DFT results

According to DFT-r2SCAN, Nb2Mo2N3 in R-3m (no spin) has a V/N of 11 Å³ per atom. According to r2SCAN+rVV10, Sb2Te3 in I-43d has a V/N of 41 Å³ per atom. In the lab, Sb2Te3 (R-3m) shows a volume of 31.24 Å³/atom (diffraction). According to DFT-r2SCAN, tetragonal NaAuCO$_3$ in #140 has a V/N of 27 Å³ per atom. At the rev-vdW-DF2 level, hexagonal sodium acid fluoride in #194 shows a V/N of 14 Å³ per atom. When NaHF2 (R-3m) is measured, the volume is 11.98 Å³/atom (diffraction).